zinc silicate-V (Imma), -3% biaxial strain in the (001) plane
functional: rigid-ion Morse (force field)
atomic volume: 9 Å³ per atom
measured: unstrained Zn2SiO4 (Imma): volume 9.90 Å³/atom (diffraction)

iron vanadate-IV
functional: DFT-PBEsol
largest local spin magnetic moment μ_spin: 3.723 μB
measured: FeVO4 (P-1): ordered moment 4.51 μB (for Fe, the largest of three sites, along the ellipse's major axis, at 2 K, by neutron diffraction)